Relaxed structures from a DFT study of Ge on Se's site in PbSe (Fm-3m)

They can include metastable forms and reference structures, such as a clean host or a free molecule. Learned potentials proposed many of the starting structures, and made any amorphous part.

A periodic cell (GePb64Se63, charge -1, atomic moments summing to 0.6 μB), relaxed in r2SCAN+rVV10:
128
Lattice="-12.2813 0 12.2813 0 12.2813 12.2813 -12.2813 12.2813 0" pbc="T T T"
Pb -6.14 6.131 0.007
Pb -9.206 9.219 0.022
Pb -6.13 3.071 3.061
Se -3.073 3.071 3.071
Pb -9.207 6.143 3.072
Se -6.13 6.142 3.075
Pb -3.059 6.129 3.074
Pb -12.256 9.219 3.074
Se -9.206 9.165 3.073
Pb -6.157 9.219 3.073
Pb -15.339 12.294 3.074
Se -12.291 12.276 3.078
Pb -9.219 3.071 6.149
Se -6.129 3.072 6.149
Pb -3.078 3.072 6.135
Pb -12.273 6.131 6.14
Se -9.205 6.142 6.148
Se -3.066 6.142 6.147
Pb -6.141 6.151 6.138
Se -12.279 9.209 6.147
Pb -9.207 9.22 6.122
Se -6.132 9.218 6.147
Se -15.347 12.282 6.147
Pb -12.273 12.265 6.142
Se -12.281 15.352 6.149
Se -9.21 12.278 6.157
Pb -9.206 0.013 9.22
Pb -12.264 3.071 9.239
Se -9.209 3.071 9.205
Pb -6.145 3.071 9.2
Pb -15.347 6.134 9.215
Se -12.279 6.142 9.214
Pb -9.207 6.129 9.22
Se -6.133 6.142 9.214
Se -15.347 9.212 9.215
Pb -12.267 9.21 9.22
Se -9.206 9.212 9.214
Pb -6.144 9.215 9.21
Se -3.065 9.212 9.216
Se -18.415 12.282 9.214
Pb -15.346 12.284 9.216
Se -12.278 12.281 9.216
Pb -9.206 12.296 9.203
Se -6.132 12.281 9.215
Se -15.346 15.353 9.215
Pb -12.266 15.353 9.224
Se -9.204 15.352 9.219
Pb -15.346 18.422 9.216
Se -12.278 18.423 9.216
Pb -9.206 18.408 9.202
Pb -15.321 3.071 12.297
Se -12.281 3.071 12.279
Se -15.347 6.142 12.283
Pb -12.27 6.123 12.291
Se -9.202 6.146 12.27
Pb -6.139 6.158 12.287
Se -18.414 9.208 12.282
Pb -15.341 9.209 12.295
Se -12.279 9.207 12.283
Pb -9.206 9.204 12.304
Se -6.132 9.215 12.282
Pb -24.55 12.301 12.292
Se -21.483 12.275 12.269
Pb -18.419 12.264 12.287
Se -15.345 12.281 12.283
Pb -12.27 12.274 12.291
Se -9.207 12.281 12.279
Pb -6.138 12.292 12.289
Se -3.066 12.281 12.283
Se -18.411 15.352 12.279
Pb -15.337 15.352 12.294
Se -12.281 15.352 12.28
Pb -9.196 15.352 12.27
Se -6.138 15.352 12.287
Se -15.345 18.423 12.284
Pb -12.27 18.43 12.291
Se -9.206 18.422 12.28
Pb -15.341 21.496 12.295
Se -12.279 21.497 12.283
Pb -21.427 15.35 12.397
Pb -21.491 12.418 15.349
Ge -21.49 15.352 15.349
Pb -18.544 15.353 15.286
Se -12.29 6.145 15.359
Se -15.346 9.212 15.356
Pb -12.256 9.204 15.356
Pb -6.158 9.202 15.354
Se -9.207 9.258 15.354
Se -18.403 12.277 15.351
Pb -15.356 12.295 15.356
Se -12.281 12.281 15.354
Pb -9.207 12.278 15.353
Se -6.132 12.282 15.356
Pb -24.442 15.351 15.415
Se -15.342 15.352 15.357
Pb -12.288 15.352 15.365
Se -9.207 15.351 15.353
Pb -21.488 18.285 15.353
Se -18.402 18.428 15.351
Pb -15.358 18.409 15.356
Se -12.281 18.422 15.355
Se -15.347 21.493 15.356
Pb -21.555 15.353 18.295
Pb -12.274 6.159 18.422
Pb -15.351 9.216 18.418
Se -12.279 9.215 18.429
Pb -9.207 9.202 18.403
Pb -18.425 12.303 18.417
Se -15.345 12.281 18.429
Pb -12.272 12.293 18.422
Se -9.205 12.282 18.428
Se -18.41 15.352 18.431
Pb -15.379 15.353 18.409
Se -12.274 15.353 18.422
Se -21.491 18.429 18.439
Pb -18.427 18.4 18.415
Se -15.345 18.425 18.429
Se -18.414 21.489 18.428
Pb -15.352 21.49 18.417
Pb -18.423 24.555 18.42
Pb -15.346 12.29 21.497
Se -12.279 12.281 21.495
Pb -18.434 15.352 21.463
Se -15.347 15.353 21.496
Se -18.414 18.424 21.497
Pb -24.548 21.496 21.502
Se -21.487 21.493 21.495
Pb -18.426 21.49 21.49

A periodic cell (GePb64Se63, charge -2), relaxed in r2SCAN+rVV10:
128
Lattice="-12.2813 0 12.2813 0 12.2813 12.2813 -12.2813 12.2813 0" pbc="T T T"
Pb -3.054 3.072 0.026
Pb -9.204 9.22 0.027
Pb -3.062 0.027 3.07
Pb -6.137 3.071 3.064
Se -3.114 3.072 3.07
Pb -9.209 6.146 3.071
Se -6.134 6.144 3.067
Pb -3.06 6.117 3.071
Pb -12.253 9.22 3.075
Se -9.209 9.168 3.07
Pb -6.166 9.22 3.066
Se -12.297 12.267 3.074
Pb -9.216 3.072 6.144
Se -6.142 3.072 6.138
Pb -3.069 3.072 6.116
Se -9.212 6.144 6.146
Pb -6.151 6.133 6.129
Se -3.071 6.145 6.144
Se -12.285 9.214 6.146
Pb -9.213 9.221 6.114
Se -6.14 9.213 6.14
Se -15.353 12.28 6.143
Pb -12.276 12.292 6.137
Se -9.212 12.267 6.159
Se -12.299 15.353 6.16
Pb -9.209 0.027 9.218
Pb -12.254 3.072 9.225
Se -9.21 3.071 9.166
Pb -6.165 3.072 9.212
Se -12.283 6.144 9.216
Pb -9.209 6.116 9.22
Se -6.137 6.145 9.209
Se -15.351 9.212 9.211
Pb -12.271 9.212 9.215
Se -9.21 9.212 9.212
Pb -6.148 9.212 9.207
Se -3.069 9.212 9.211
Se -18.418 12.28 9.209
Pb -15.35 12.293 9.211
Se -12.282 12.28 9.214
Pb -9.209 12.308 9.203
Se -6.136 12.281 9.207
Se -15.351 15.352 9.211
Pb -12.255 15.354 9.211
Pb -6.165 15.353 9.196
Pb -15.35 18.413 9.211
Se -12.282 18.427 9.214
Pb -9.209 18.399 9.204
Se -9.209 15.353 9.256
Se -12.293 3.072 12.267
Se -15.344 6.144 12.278
Pb -12.266 6.133 12.295
Se -9.205 6.158 12.264
Se -18.414 9.214 12.276
Pb -15.346 9.212 12.291
Se -12.278 9.211 12.283
Pb -9.204 9.204 12.309
Se -6.133 9.211 12.276
Pb -24.548 12.292 12.293
Se -21.487 12.267 12.264
Pb -18.424 12.291 12.285
Se -15.347 12.28 12.279
Pb -12.267 12.292 12.294
Se -9.205 12.28 12.277
Pb -6.142 12.289 12.285
Se -3.063 12.28 12.278
Se -18.401 15.353 12.262
Pb -15.35 15.353 12.307
Se -12.276 15.353 12.285
Pb -9.203 15.353 12.279
Se -6.132 15.353 12.275
Pb -18.424 18.416 12.285
Se -15.347 18.426 12.279
Pb -12.267 18.415 12.294
Se -9.205 18.425 12.277
Pb -6.142 18.417 12.285
Pb -15.346 21.494 12.291
Se -12.279 21.494 12.282
Pb -21.489 15.354 12.465
Pb -6.166 9.205 15.348
Se -18.402 12.266 15.349
Se -6.134 12.28 15.349
Pb -18.605 15.354 15.349
Se -18.402 18.44 15.349
Se -12.297 6.159 15.355
Se -15.35 9.212 15.352
Pb -12.252 9.205 15.357
Se -9.209 9.256 15.352
Pb -15.358 12.308 15.352
Se -12.284 12.281 15.356
Pb -9.209 12.278 15.352
Pb -21.491 12.465 15.351
Pb -24.378 15.353 15.354
Ge -21.491 15.353 15.351
Se -15.305 15.352 15.352
Pb -12.282 15.353 15.358
Se -9.21 15.352 15.352
Pb -21.49 18.241 15.351
Pb -15.358 18.398 15.352
Se -12.284 18.426 15.356
Se -15.351 21.493 15.352
Pb -21.493 15.353 18.238
Pb -15.353 9.213 18.413
Se -12.285 9.212 18.428
Pb -9.214 9.206 18.395
Pb -18.433 12.291 18.409
Se -15.354 12.281 18.425
Pb -12.275 12.29 18.418
Se -9.212 12.281 18.427
Pb -6.152 12.291 18.41
Se -18.406 15.353 18.436
Pb -15.364 15.353 18.396
Se -12.286 15.353 18.429
Pb -24.557 18.417 18.418
Se -21.493 18.44 18.44
Pb -18.433 18.415 18.409
Se -15.355 18.425 18.425
Pb -12.276 18.417 18.419
Se -18.422 21.492 18.421
Pb -15.354 21.493 18.413
Pb -15.35 12.291 21.492
Se -12.283 12.281 21.497
Se -15.35 15.352 21.492
Se -18.417 18.425 21.488
Pb -15.35 18.415 21.492
Pb -24.551 21.495 21.496
Se -21.491 21.493 21.492
Pb -18.43 21.494 21.488

A periodic cell (GePb64Se63, charge +1, atomic moments summing to 0.5 μB), relaxed in r2SCAN+rVV10:
128
Lattice="-12.2813 0 12.2813 0 12.2813 12.2813 -12.2813 12.2813 0" pbc="T T T"
Pb -6.114 3.058 3.085
Se -2.911 3.052 3.08
Se -6.239 6.056 3.081
Pb -3.157 6.132 3.09
Pb -9.22 6.153 3.091
Pb -6.138 9.128 3.093
Pb -12.299 9.273 3.087
Se -9.224 9.371 3.081
Pb -15.297 12.252 3.085
Se -12.269 12.302 3.078
Se -6.102 3.042 6.139
Se -9.245 6.177 6.138
Se -15.344 12.271 6.149
Pb -12.263 12.297 6.139
Se -9.198 12.319 6.143
Se -12.244 15.373 6.139
Pb -9.179 3.094 6.177
Pb -6.159 6.118 6.205
Se -3.12 6.125 6.16
Pb -12.298 6.158 6.17
Pb -0.049 6.161 6.196
Se -12.287 9.223 6.152
Pb -9.217 9.238 6.171
Se -6.149 9.168 6.162
Pb -3.069 9.202 6.177
Pb -6.125 12.234 6.192
Pb -18.404 12.258 6.173
Pb -15.326 15.334 6.161
Se -9.185 15.38 9.15
Pb -12.262 3.079 9.231
Se -12.309 6.15 9.222
Pb -9.235 6.173 9.243
Se -15.357 9.199 9.221
Pb -12.289 9.228 9.224
Se -9.217 9.239 9.226
Pb -6.136 9.19 9.246
Se -3.076 9.2 9.227
Pb -0.009 9.228 9.232
Pb -21.483 12.298 9.235
Se -18.419 12.255 9.224
Pb -15.339 12.26 9.219
Se -12.278 12.29 9.216
Pb -9.202 12.301 9.216
Se -6.137 12.255 9.223
Pb -3.056 12.263 9.229
Pb -18.386 15.32 9.234
Se -15.321 15.341 9.22
Pb -6.111 15.322 9.213
Pb -12.261 15.361 9.21
Pb -15.37 18.417 9.243
Se -12.313 18.431 9.224
Pb -9.235 18.453 9.223
Se -9.18 3.097 9.286
Se -6.17 6.113 9.264
Pb -15.328 3.051 12.279
Se -12.244 3.089 12.302
Se -15.401 6.126 12.281
Pb -12.332 6.157 12.262
Se -9.268 6.188 12.267
Pb -21.501 9.236 12.288
Se -18.431 9.166 12.29
Pb -15.353 9.199 12.28
Se -12.29 9.221 12.293
Se -6.154 9.175 12.308
Pb -9.215 9.254 12.296
Pb -18.408 12.225 12.266
Pb -24.549 12.298 12.309
Se -21.481 12.32 12.294
Se -15.348 12.268 12.291
Pb -12.269 12.293 12.276
Se -9.208 12.328 12.279
Pb -6.128 12.255 12.285
Se -3.064 12.267 12.292
Se -18.37 15.299 12.265
Pb -15.302 15.338 12.282
Se -6.105 15.321 12.305
Pb -21.438 15.403 12.322
Se -12.232 15.363 12.278
Pb -9.184 15.375 12.266
Pb -18.487 18.356 12.322
Se -15.39 18.404 12.303
Pb -12.301 18.439 12.287
Pb -6.165 18.395 12.267
Se -9.247 18.454 12.304
Pb -15.36 21.477 12.303
Se -12.292 21.504 12.293
Pb -12.27 3.159 15.359
Se -12.503 6.141 15.359
Pb -9.577 6.394 15.38
Se -15.362 9.204 15.362
Pb -6.184 9.25 15.373
Pb -12.315 9.284 15.368
Se -9.219 9.44 15.362
Se -18.423 12.052 15.362
Pb -15.281 12.238 15.367
Se -6.132 12.154 15.365
Pb -21.411 12.284 15.368
Se -12.275 12.287 15.361
Pb -9.194 12.33 15.367
Pb -18.162 14.979 15.375
Se -15.11 15.344 15.357
Pb -12.212 15.37 15.363
Se -9.085 15.457 15.357
Ge -20.884 15.958 15.358
Se -18.996 17.851 15.361
Pb -15.31 18.37 15.37
Se -12.408 18.44 15.36
Se -15.363 21.48 15.363
Se -12.287 9.225 18.434
Pb -9.213 9.257 18.447
Se -15.345 12.269 18.43
Se -9.206 12.328 18.442
Pb -15.304 15.341 18.442
Pb -21.438 15.41 18.402
Se -12.231 15.364 18.443
Pb -18.475 18.357 18.429
Se -15.39 18.406 18.416
Se -18.435 21.458 18.425
Pb -15.355 21.478 18.435
Pb -12.268 12.296 18.454
Se -18.368 15.3 18.461
Se -21.548 18.474 18.458
Se -12.275 12.288 21.505
Se -15.324 15.341 21.499
Se -18.452 18.396 21.467
Pb -15.37 18.414 21.495
Se -21.498 21.522 21.503
Pb -18.416 21.47 21.503

A periodic cell (GePb27Se26, charge +4), relaxed in r2SCAN+rVV10:
54
Lattice="9.2109 0 -9.2109 0 9.2109 -9.2109 9.2109 9.2109 0" pbc="T T T"
Pb 6.211 9.226 -15.358
Pb 9.245 6.206 -15.345
Se 15.401 15.383 -15.341
Se 9.385 9.356 -15.172
Ge 10.939 11.028 -13.94
Se 12.133 9.365 -12.414
Se 9.27 6.025 -12.297
Pb 6.212 6.197 -12.271
Pb 12.317 6.217 -12.272
Se 6.097 9.245 -12.293
Pb 3.128 9.26 -12.262
Se 9.298 12.058 -12.326
Pb 6.187 12.322 -12.26
Se 15.436 12.3 -12.274
Pb 9.235 15.362 -12.267
Se 12.327 15.461 -12.285
Pb 9.047 9.001 -12.062
Pb 12.597 12.587 -11.991
Pb 6.241 3.101 -9.262
Se 9.249 3.07 -9.254
Pb 3.121 6.233 -9.252
Se 3.102 9.243 -9.265
Se 6.182 6.156 -9.206
Pb 9.246 6.183 -9.23
Se 12.322 6.188 -9.216
Pb 0.044 9.205 -9.231
Pb 6.211 9.227 -9.22
Pb 12.353 9.235 -9.222
Se 15.383 9.254 -9.204
Se 6.184 12.307 -9.211
Pb 9.236 12.309 -9.21
Se 9.269 15.347 -9.21
Se 9.254 9.227 -9.12
Se 12.308 12.32 -9.143
Pb 8.957 3.338 -6.408
Pb 3.357 8.967 -6.377
Pb 3.158 3.165 -6.195
Pb 12.376 6.305 -6.192
Se 12.369 9.158 -6.186
Pb 6.291 12.36 -6.188
Se 9.165 12.354 -6.151
Se 6.107 3.094 -6.123
Se 3.109 6.147 -6.132
Pb 6.229 6.215 -6.147
Se 9.262 6.223 -6.147
Se 6.242 9.225 -6.141
Pb 9.251 9.23 -6.135
Pb 0.047 3.067 -3.071
Se 6.179 6.153 -3.077
Pb 6.223 9.209 -3.052
Se 3.123 3.162 -2.977
Se 9.204 9.133 -3.021
Pb 3.168 3.17 -0.101
Pb 6.214 6.2 -0.028

A periodic cell (GePb64Se63, charge +4), relaxed in r2SCAN+rVV10:
128
Lattice="-12.2813 0 12.2813 0 12.2813 12.2813 -12.2813 12.2813 0" pbc="T T T"
Se -3.069 3.093 3.042
Se -9.186 9.223 3.049
Pb -3.098 0.008 3.089
Se -6.151 6.132 3.07
Se -12.201 12.378 3.257
Ge -10.6 14.002 4.468
Pb -3.105 3.049 6.129
Pb -9.189 3.094 6.136
Se -6.132 3.076 6.126
Se -3.056 6.118 6.13
Se -9.205 6.158 6.13
Se -12.285 9.119 6.145
Pb -9.222 9.185 6.136
Se -6.154 9.227 6.129
Se -9.399 12.379 6.064
Se -12.199 15.185 6.058
Pb -6.12 6.165 6.153
Pb -3.079 9.194 6.159
Se -15.447 12.267 6.159
Pb -12.514 12.044 6.374
Se -12.272 6.123 9.201
Se -6.136 6.146 9.204
Pb -3.06 6.144 9.201
Pb -15.352 6.158 9.213
Pb -9.19 6.195 9.199
Pb -18.4 9.211 9.216
Se -15.346 9.21 9.208
Pb -12.282 9.165 9.248
Se -9.211 9.236 9.189
Pb -6.129 9.222 9.204
Se -3.067 9.207 9.21
Se -18.442 12.293 9.198
Pb -9.229 12.292 9.239
Se -6.163 12.294 9.196
Pb -3.084 12.257 9.225
Se -15.323 15.344 9.183
Pb -12.269 15.327 9.245
Pb -18.372 15.373 9.203
Se -9.182 15.377 9.207
Se -12.27 18.398 9.197
Pb -12.297 21.473 9.221
Se -9.2 3.084 9.319
Pb -15.396 12.276 9.256
Se -12.301 12.266 9.307
Se -12.305 3.082 12.204
Pb -9.184 3.11 12.171
Pb -12.285 6.204 12.219
Pb -9.191 9.232 12.231
Se -21.476 12.27 12.218
Pb -18.363 12.281 12.223
Pb -15.343 15.372 12.232
Se -15.346 6.143 12.279
Pb -18.401 6.169 12.261
Se -9.206 6.151 12.273
Pb -6.117 6.17 12.259
Se -18.42 9.219 12.281
Pb -15.354 9.211 12.262
Se -12.271 9.221 12.29
Se -6.136 9.223 12.278
Pb -3.061 9.222 12.272
Se -15.339 12.292 12.301
Pb -12.285 12.277 12.317
Se -9.209 12.303 12.271
Pb -6.12 12.272 12.262
Se -3.055 12.294 12.303
Se -18.418 15.36 12.276
Se -12.267 15.356 12.272
Pb -9.193 15.379 12.3
Se -6.162 15.358 12.302
Se -15.343 18.426 12.277
Pb -12.293 18.444 12.261
Se -9.21 18.414 12.293
Se -12.269 21.507 12.296
Pb -12.545 3.328 15.07
Pb -21.243 12.036 15.103
Pb -15.387 6.22 15.345
Se -12.299 6.204 15.338
Pb -9.18 6.256 15.32
Se -9.198 9.109 15.34
Pb -18.343 9.181 15.347
Pb -12.299 9.259 15.345
Se -18.357 12.27 15.335
Pb -9.191 12.293 15.331
Se -6.129 12.302 15.349
Pb -18.312 15.389 15.324
Se -15.462 15.363 15.341
Pb -12.277 15.372 15.329
Pb -6.16 15.376 15.333
Se -18.412 18.432 15.348
Se -12.269 18.436 15.347
Pb -9.19 18.407 15.33
Pb -15.339 18.474 15.331
Pb -18.369 21.511 15.333
Se -15.333 9.23 15.353
Pb -15.31 12.264 15.354
Se -12.252 12.317 15.396
Se -9.234 15.332 15.374
Se -15.327 21.516 15.354
Pb -12.274 21.466 15.365
Pb -12.275 6.17 18.417
Se -12.281 9.164 18.423
Pb -9.201 9.264 18.44
Pb -12.3 12.25 18.441
Pb -18.39 12.286 18.415
Se -15.401 12.277 18.431
Se -9.254 12.32 18.395
Pb -6.174 12.282 18.425
Se -12.243 15.304 18.384
Se -18.344 15.366 18.445
Pb -15.293 15.354 18.44
Se -15.34 18.407 18.413
Pb -12.283 18.385 18.424
Se -21.477 18.49 18.443
Pb -18.356 18.491 18.427
Pb -15.387 21.45 18.425
Se -18.429 21.505 18.413
Pb -21.209 15.619 18.684
Pb -12.3 15.349 21.434
Se -12.291 12.276 21.541
Pb -9.213 12.268 21.453
Se -15.33 15.345 21.471
Pb -18.343 15.358 21.534
Se -18.42 18.425 21.488
Pb -21.485 18.505 21.529
Se -21.492 21.515 21.475
Pb -12.274 12.283 24.531
Pb -15.393 15.357 24.483
Pb -21.485 21.465 24.486

A periodic cell (GePb27Se26, charge +4), relaxed in HSE06:
54
Lattice="9.2109 0 -9.2109 0 9.2109 -9.2109 9.2109 9.2109 0" pbc="T T T"
Se 15.374 15.389 -15.378
Pb 9.256 6.219 -15.324
Pb 6.213 9.237 -15.349
Se 9.344 9.353 -15.187
Ge 10.882 10.983 -13.956
Se 12.084 9.342 -12.442
Se 9.233 6.014 -12.322
Pb 6.209 6.181 -12.262
Pb 12.323 6.2 -12.275
Pb 3.138 9.232 -12.254
Se 6.073 9.23 -12.319
Se 9.27 12.031 -12.342
Pb 6.179 12.31 -12.271
Se 15.403 12.29 -12.3
Se 12.291 15.434 -12.324
Pb 9.239 15.369 -12.249
Pb 9.039 8.99 -12.048
Pb 12.572 12.565 -12.004
Pb 6.227 3.107 -9.279
Se 9.224 3.07 -9.266
Pb 3.128 6.231 -9.259
Se 12.287 6.178 -9.251
Se 3.074 9.239 -9.279
Se 6.145 6.153 -9.239
Pb 9.252 6.193 -9.216
Pb 0.041 9.209 -9.236
Pb 6.209 9.229 -9.216
Pb 12.349 9.233 -9.227
Se 15.349 9.248 -9.232
Se 6.156 12.304 -9.235
Pb 9.223 12.313 -9.219
Se 12.286 12.318 -9.175
Se 9.23 15.342 -9.238
Se 9.217 9.223 -9.133
Pb 8.935 3.349 -6.427
Pb 3.356 8.965 -6.384
Pb 3.164 3.177 -6.215
Se 3.083 6.16 -6.173
Se 9.233 6.219 -6.178
Pb 12.392 6.358 -6.187
Se 6.215 9.231 -6.175
Se 12.337 9.198 -6.208
Pb 6.325 12.375 -6.198
Se 9.187 12.352 -6.168
Se 6.102 3.104 -6.149
Pb 6.236 6.231 -6.136
Pb 9.248 9.23 -6.134
Pb 0.021 3.075 -3.068
Se 6.144 6.143 -3.107
Se 3.099 3.142 -3.048
Se 9.178 9.123 -3.041
Pb 6.227 9.202 -3.044
Pb 3.156 3.172 -0.179
Pb 6.215 6.203 -0.015

A periodic cell (GePb27Se26, charge +2), relaxed in HSE06:
54
Lattice="9.2109 0 -9.2109 0 9.2109 -9.2109 9.2109 9.2109 0" pbc="T T T"
Ge 12.938 13.124 -15.482
Se 9.191 9.222 -15.383
Se 14.788 14.725 -15.366
Pb 6.156 9.17 -15.317
Pb 12.349 9.308 -15.342
Pb 9.199 3.065 -12.261
Se 9.172 6.131 -12.325
Se 6.131 9.14 -12.284
Pb 9.229 9.191 -12.273
Se 12.285 9.314 -12.304
Se 15.382 12.183 -12.254
Se 9.251 12.284 -12.301
Se 12.229 15.443 -12.294
Pb 12.265 6.255 -12.176
Pb 3.086 9.235 -12.237
Pb 6.23 12.193 -12.185
Pb 12.288 12.311 -12.233
Pb 15.339 15.268 -12.197
Pb 9.212 15.366 -12.207
Se 12.325 12.375 -9.39
Se 9.253 3.055 -9.26
Pb 9.201 12.26 -9.26
Se 9.171 15.325 -9.25
Se 6.085 6.034 -9.243
Pb 9.226 6.131 -9.22
Pb 3.057 6.217 -9.235
Se 12.246 6.196 -9.196
Pb 6.185 9.124 -9.225
Se 15.327 9.118 -9.199
Pb 0.014 9.201 -9.206
Se 9.191 9.188 -9.231
Pb 12.305 9.229 -9.228
Se 3.052 9.287 -9.246
Se 6.157 12.182 -9.207
Pb 15.407 12.182 -9.238
Pb 6.134 15.256 -9.223
Pb 9.117 3.037 -6.152
Se 8.999 6.117 -6.175
Se 12.296 9.58 -6.178
Se 9.402 12.313 -6.203
Se 6.283 2.836 -6.139
Pb 3.042 3.177 -6.09
Pb 6.116 6.049 -6.096
Pb 0.101 6.207 -6.124
Se 2.935 6.441 -6.143
Pb 11.908 6.543 -6.066
Se 6.092 8.927 -6.14
Pb 9.252 9.239 -6.141
Pb 6.384 11.875 -6.048
Se 9.208 9.22 -3.122
Se 3.109 3.178 -3.002
Se 6.075 6.031 -3.021
Pb 6.177 9.128 -2.983
Pb 3.103 3.054 -0.122

A periodic cell (GePb27Se26, charge +1, net moment 1 μB), relaxed in HSE06:
54
Lattice="9.2109 0 -9.2109 0 9.2109 -9.2109 9.2109 9.2109 0" pbc="T T T"
Se 9.175 9.215 -15.388
Ge 12.838 12.969 -15.387
Se 14.752 14.696 -15.394
Pb 6.184 9.169 -15.309
Pb 12.392 9.348 -15.328
Se 9.164 6.138 -12.321
Se 6.12 9.149 -12.313
Pb 9.265 9.212 -12.255
Se 12.276 9.299 -12.324
Se 15.371 12.193 -12.269
Se 9.234 12.287 -12.309
Pb 12.344 12.358 -12.286
Se 12.223 15.43 -12.29
Pb 12.28 6.229 -12.206
Pb 3.108 9.27 -12.219
Pb 6.205 12.211 -12.201
Pb 15.337 15.271 -12.246
Pb 9.213 15.363 -12.2
Se 6.085 6.054 -9.278
Se 12.234 6.199 -9.253
Pb 9.253 12.281 -9.253
Se 12.298 12.352 -9.3
Se 9.223 3.058 -9.248
Pb 9.219 6.132 -9.219
Pb 3.066 6.208 -9.219
Pb 6.183 9.126 -9.222
Se 15.313 9.123 -9.224
Pb 0.042 9.222 -9.181
Se 9.174 9.189 -9.24
Se 3.04 9.269 -9.245
Pb 12.323 9.275 -9.212
Se 6.15 12.191 -9.238
Pb 15.399 12.197 -9.243
Pb 3.14 12.332 -9.193
Pb 6.101 15.235 -9.172
Se 9.146 15.331 -9.243
Se 6.309 2.828 -6.164
Se 8.979 6.111 -6.175
Se 2.919 6.442 -6.163
Se 6.072 8.91 -6.172
Se 12.281 9.543 -6.183
Se 9.397 12.304 -6.197
Pb 9.157 3.065 -6.136
Pb 3.065 3.187 -6.089
Pb 6.108 6.034 -6.085
Pb 0.101 6.21 -6.124
Pb 11.934 6.449 -6.078
Pb 9.307 9.263 -6.124
Pb 6.345 11.878 -6.057
Se 6.088 6.056 -3.069
Se 9.195 9.223 -3.128
Pb 0.045 3.081 -3.037
Se 3.095 3.156 -3.039
Pb 6.181 9.129 -2.975

A periodic cell (GePb27Se26), relaxed in HSE06:
54
Lattice="9.2109 0 -9.2109 0 9.2109 -9.2109 9.2109 9.2109 0" pbc="T T T"
Pb 12.339 12.282 -18.336
Pb 12.284 9.294 -15.352
Pb 12.274 15.271 -15.357
Pb 15.341 18.387 -15.351
Se 9.212 9.245 -15.337
Pb 9.294 12.286 -15.287
Ge 12.293 12.313 -15.339
Se 15.391 15.373 -15.325
Pb 12.214 12.256 -12.377
Pb 9.185 3.075 -12.25
Se 9.243 6.155 -12.277
Se 6.165 9.234 -12.257
Pb 9.206 9.173 -12.297
Pb 15.349 9.216 -12.281
Se 12.303 9.256 -12.254
Se 9.283 12.299 -12.319
Pb 15.344 15.346 -12.286
Pb 12.282 18.394 -12.292
Se 15.412 12.294 -12.224
Se 12.31 15.376 -12.245
Pb 9.21 0.007 -9.213
Pb 6.168 3.073 -9.239
Se 9.185 3.081 -9.234
Pb 9.219 6.129 -9.206
Se 12.29 6.141 -9.203
Pb 3.068 6.153 -9.189
Se 6.147 6.153 -9.18
Pb 15.343 6.181 -9.193
Se 3.085 9.237 -9.209
Pb 6.125 9.17 -9.219
Se 9.221 9.226 -9.202
Pb 12.262 9.182 -9.201
Se 15.359 9.232 -9.183
Pb 9.218 12.278 -9.207
Se 12.258 12.296 -9.177
Se 9.216 15.355 -9.207
Se 6.102 12.297 -9.14
Pb 9.223 9.181 -6.16
Pb 6.047 12.253 -6.213
Se 9.238 12.302 -6.163
Se 6.151 3.107 -6.083
Se 3.096 6.11 -6.117
Se 9.22 6.14 -6.132
Pb 0.024 6.16 -6.143
Pb 6.115 6.154 -6.129
Se 6.171 9.261 -6.12
Se 12.297 9.285 -6.126
Pb 12.28 12.248 -6.142
Se 3.132 3.105 -3.068
Pb 6.136 3.072 -3.073
Pb 3.083 6.151 -3.095
Pb 9.232 6.182 -3.074
Se 9.24 9.232 -3.064
Se 6.174 6.149 -3.039

A periodic cell (GePb27Se26, charge -1, net moment 1 μB), relaxed in HSE06:
54
Lattice="9.2109 0 -9.2109 0 9.2109 -9.2109 9.2109 9.2109 0" pbc="T T T"
Pb 12.312 12.287 -18.32
Pb 12.284 9.343 -15.367
Ge 12.289 12.282 -15.358
Pb 15.209 12.262 -15.417
Pb 12.265 15.212 -15.378
Se 15.387 15.363 -15.352
Se 9.21 9.207 -15.34
Pb 9.334 12.292 -15.323
Pb 12.223 12.266 -12.437
Se 9.221 6.152 -12.272
Se 6.157 9.207 -12.276
Pb 9.206 9.202 -12.308
Se 12.29 9.216 -12.264
Pb 15.329 9.222 -12.311
Se 9.243 12.287 -12.289
Se 15.393 12.284 -12.253
Pb 18.397 12.283 -12.289
Pb 15.321 15.334 -12.316
Se 12.292 15.368 -12.26
Se 9.201 3.077 -9.229
Se 6.161 6.148 -9.21
Pb 9.213 6.133 -9.217
Se 12.303 6.143 -9.222
Pb 15.34 6.147 -9.215
Se 3.094 9.2 -9.226
Pb 6.122 9.198 -9.224
Se 9.225 9.212 -9.208
Pb 12.268 9.222 -9.21
Se 15.374 9.209 -9.212
Se 6.15 12.283 -9.192
Pb 9.229 12.281 -9.207
Se 12.283 12.28 -9.195
Pb 15.347 12.281 -9.244
Pb 12.275 15.341 -9.217
Se 9.226 15.36 -9.208
Pb 6.107 6.13 -6.156
Pb 9.226 9.217 -6.165
Pb 15.325 9.209 -6.158
Se 9.234 12.28 -6.151
Pb 12.274 12.275 -6.167
Pb 9.22 15.349 -6.157
Se 6.152 3.079 -6.121
Se 3.089 6.11 -6.137
Se 9.214 6.142 -6.132
Se 6.173 9.215 -6.142
Se 12.294 9.247 -6.14
Se 3.102 3.079 -3.076
Pb 6.109 3.067 -3.111
Pb 3.063 6.13 -3.117
Se 6.158 6.15 -3.064
Pb 9.216 6.149 -3.091
Se 9.221 9.211 -3.061
Pb 12.272 9.208 -3.109
Pb 0.01 0.011 0
